Computed values

DFT (PBEsol) run on monoclinic AgCNS, at 8 GPa finished: volume per atom = 14 Å³ per atom [observed: AgCNS (C2/c) at ambient pressure: volume 18.00 Å³/atom (293 K, diffraction)]
DFT (r2SCAN) run on CsGaS2 (R-3m) finished: crystal density = 4.621 g/cc, ⟨dNN⟩ = 2.748 angstrom, unit cell dimension a = 3.741 angstrom, unit cell dimension c = 23.73 angstrom, average nearest-neighbor distance at the 6-coordinate Ga site = 2.524 angstrom
GLLB-SC run on CdSiN2 (I-42d, tetragonal), -2.25% biaxial strain in the (001) plane finished: theoretical Eg (direct) = 3.573 eV
rVV10 run on W3SSe5 (P3m1, trigonal) finished: crystal density = 8.648 g/cc, ⟨dNN⟩ = 2.559 angstrom, unit cell dimension a = 3.340 angstrom, unit cell dimension c = 19.45 angstrom, average nearest-neighbor distance at the 6-coordinate W site = 2.568 angstrom
GAM run on IrGaS (Pmn2_1, orthorhombic) (remark: doubtful) finished: electron effective mass = 0.80 m_e
DFT (r2SCAN) run on Mo2ZrN (Cmmm) finished: E_f = -0.5 eV per atom
DFT (PBEsol) run on Ca2La2Zn (Cmcm, orthorhombic) finished: volume per atom = 32 Å³ per atom
rVV10 run on ClF5 (Cmc21) finished: lowest ω_opt(Γ) (< 0 if imaginary) = -31.40 1/cm
PET-MAD-S 1.6 (machine-learned potential) run on Cs3TaTe2Po2 (Fmm2, orthorhombic) (remark: without LO-TO splitting) finished: maximum zone-center phonon frequency (no LO-TO splitting) = 218 1/cm
DFT (PBEsol) run on MgIn2SeS3 (P1, triclinic), +3.6% uniaxial strain along [100], other dimensions held finished: lowest ω_opt(Γ) (< 0 if imaginary) = 74.95 1/cm, direction-averaged optical dielectric constant = 5.742, n∞ (orientational average) = 2.396
r2SCAN+SOC run on Nb4Ta3Mo2 (P-3m1, trigonal) (remark: doubtful) finished: N(E) within ~0.2 eV of EF = 1.013 states/eV per atom
DFT (r2SCAN) run on CsRbCd2As2 (P4mm, tetragonal) finished: E_f = -0.5 eV per atom
PET-MAD-S 1.6 (machine-learned potential) run on SnSi6C (P3m1, trigonal), at 5 GPa (remark: without LO-TO splitting) finished: maximum zone-center phonon frequency (no LO-TO splitting) = 655 1/cm
DFT (r2SCAN) run on NbRh2Cu (P4/mmm, tetragonal) finished: N(E) within ~0.2 eV of EF = 0.233 states/eV per atom, average band velocity magnitude at EF = 5.133 10⁵ m/s, polarization-averaged intraband plasma energy = 3.768 eV, ab-plane unscreened plasma frequency = 3.896 eV, unscreened plasma frequency along c = 3.498 eV, direction-averaged ρλ = 22.47 10⁻¹⁶ Ω m²
DFT (PBEsol) run on Ga3AlPN3 (Pm, monoclinic) finished: N(E) within ~0.4 eV of EF = 0.046 states/eV per atom, G_Hill = 82.37 GPa, isotropic Young's modulus in the Voigt–Reuss–Hill (VRH) scheme = 208.7 GPa, highest Γ-point phonon frequency of the simulation cell = 673.0 1/cm, ΔE_mix vs. Pmm2 Ga3AlN4 and Pmm2 Ga3AlP4 = 160.2 meV per atom, VRH Poisson's ratio = 0.267
HISS run on Pb2SeTe (Pmm2), +2.4% uniaxial strain along [010] finished: lowest ω_opt(Γ) (< 0 if imaginary) = -61.63 1/cm